DFT results

Crystal; Space group; System; Theory; Remark; Result; experimental value
BaLu2PdO5; P4/mbm; -; Hartree-Fock; -; "photon energy at which the absorption coefficient reaches 10 μm⁻¹ 14.17 eV; optical reflectance for 589 nm light 6.523 %; real part of the complex refractive index at 589 nm 1.686; optical extinction coefficient at a wavelength of 589 nm 0.000; real part of the complex refractive index at 193 nm 1.736; optical extinction coefficient at a wavelength of 193 nm 0.000"; -
Sc2TiO5; Cmcm, orthorhombic; +2.4% biaxial strain in the (001) plane, other dimensions held; HSE06; -; calculated band gap 4.79 eV; -
V2Cu; Fmmm, orthorhombic; +0.8% biaxial strain in the (001) plane; MACE-MPA-0 (machine-learned potential); -; "energy relative to the unstrained structure 1.236 meV per atom; direction-averaged in-plane stress σip (positive for tension) 1.895 GPa"; -
ordered Zr0.5Ti0.5Te2; P2/m, monoclinic; -; r2SCAN+D3(BJ); -; average volume per atom 28.8 Å3/atom; -
Nb2CrMn3Ni6; C2/m; on the lattice of Nb2CrMn3Ru6; HSE06; -; calculated band gap 0.00 eV; -
YScCu2Te4; P2/m, monoclinic; -; MACE-MPA-0+D3(BJ) (machine-learned potential); -; average volume per atom 25.8 Å3/atom; -
TaAgGa2; P4/mmm, tetragonal; -; r2SCAN; -; average volume per atom 16.1 Å3/atom; -
Cu2ZnSi2; C2/m, monoclinic; -2% biaxial strain in the (001) plane; r2SCAN; -; "electronic DOS in a window of about ±0.2 eV centered on the Fermi energy 0.262 states/eV per atom; direction-averaged in-plane stress σip (positive for tension) -2.001 GPa"; -
CaIn; Pm-3m; -; rSCAN; -; average volume per atom 28.4 Å3/atom; -
BaSrAu3Al4As; Pmm2, orthorhombic; -; HSE06; -; ΔHf -0.62 eV/atom; -
BaSn2O3; C2/c, monoclinic; at 2 GPa; DD-RSH-CAM; -; calculated band gap 1.92 eV; -
SrNiPdSi; P-6m2; -; PET-OMat-S (machine-learned potential); -; θD from the mean sound velocity 257.8 K; -
Y4Ir7Ge6; Im-3m, cubic; -; r2SCAN; -; average volume per atom 17.2 Å3/atom; -
Ba3Pd2Zn2; Immm, orthorhombic; -; r2SCAN; -; average volume per atom 30.0 Å3/atom; -
alpha-tantalum hemicarbide; -; -4.5% biaxial strain in the (10-10) plane, other dimensions held; v2-sregTM; -; electronic DOS in a window of about ±0.2 eV centered on the Fermi energy 0.232 states/eV per atom; -
Cu3In2Bi; Amm2, orthorhombic; -; vdW-DF-C09; -; electronic DOS in a window of about ±0.2 eV centered on the Fermi energy 0.339 states/eV per atom; -
RbNa2Bi; Pmmn, orthorhombic; -; LDA; doubtful: it includes the strain energy of another functional's geometry; ΔHf -0.41 eV/atom; -
PbIn2SnO6; R-3, rhombohedral; -; PBEsol; -; "G_VRH 45.81 GPa; Young's modulus E in the Hill approximation 118.5 GPa; C11 218.1 GPa; C12 83.77 GPa; C13 47.61 GPa"; -
C8H8Br4; P21/c, monoclinic; -; r2SCAN+SOC; doubtful; me* 2.38 m_0; -
K3Ag3SbAs; R3m, rhombohedral; at 1.5 GPa; LDA; -; calculated band gap 1.09 eV; -
HfSn4S7Se3; P3m1, trigonal; -; MACE-MPA-0 (machine-learned potential); doubtful: it includes the strain energy of another functional's geometry; ΔHf -0.58 eV/atom; -
cesium silver bismuth bromide; Fm-3m, cubic; at 1.5 GPa; PBE0@PBE; -; calculated band gap 2.64 eV; Cs2AgBiBr6 (cubic double perovskite, Fm-3m) at ambient pressure: band gap 2.05 eV (powder, UV-Vis absorption)
Hg3ZnS2Se2; Cmm2, orthorhombic; -; MS2; -; median ħω of optical transitions 3.056 eV; -
MoW3SSe7; P3m1, trigonal; -; r2SCAN+D3(BJ); -; ΔHf -0.69 eV/atom; -